1. Cd$_4$Se$_3$Te [#215]: revPBE+D3(BJ) cell volume per atom 29.8 Å3/atom
2. Sb$_2$Se$_2$Te, two-dimensional (2D) nanosheet: PBEsol+D3(BJ) E$_{vac}$ − E$_{CBM}$ 4.86 eV
3. (11$\bar{2}$0)-oriented CSiV$_2$ surface [#166], 7.2 Å thick film: DFT-PBEsol surface energy γ 2.67 J/m^2
4. Al$_5$Mg, slab model of the (010) surface, slab thickness ca. 7 Å, Miller indices {110} in the underlying cubic lattice, In substitution at the outermost Al positions: DFT (LDA) electron work function 4.02 eV
5. Pb$_2$SeTe [#123]: DFT-r2SCAN (remark: doubtful: it includes the strain energy of another functional's geometry) mixing energy relative to PbSe and PbTe in the Fm$\bar{3}$m structure 37.69 meV per atom
6. GeO2 [P1]: DFT-PBEsol ΔH$_f$ -1.62 eV atom⁻¹ [experimental value: GeO2 (phase not stated): formation enthalpy = -580 kJ/mol (298 K)]
7. (010)-oriented fergusonite yttrium niobate surface, 16.6 Å thick film: PBE0@PBE computed band-gap energy 6.11 eV [experimental value: bulk YNbO4 (monoclinic fergusonite, C2/c): band gap = 4.56 eV (powder, 300 K, diffuse reflectance)]
8. Bi$_4$S$_6$Sb$_4$SeTe$_5$ [#6]: PET-OMat-S+D3(BJ) (machine-learned potential) bulk modulus B$_0$ 31 GPa
9. (001)-oriented titanium nitride surface, 6.4 Å thick film: DFT-PBEsol (remark: doubtful: it includes the strain energy of another functional's geometry) surface energy γ 1.51 J/m^2
10. TiNbC2 [P4/mmm], (110) surface, 8.8 Å film: WC N(E) within ~0.2 eV of E$_F$ 0.231 states/eV per atom
11. (11$\bar{2}$0)-oriented Al$_3$AsGaP$_3$ surface [#160], 9.7 Å thick film: DFT-HSE06 computed band-gap energy 1.56 eV
12. (10$\bar{1}$0)-oriented Co$_2$FeSi$_6$ surface [#164], 9.8 Å thick film: DFT-PBE (remark: doubtful) N(E) within ~0.2 eV of E$_F$ 0.646 states/eV per atom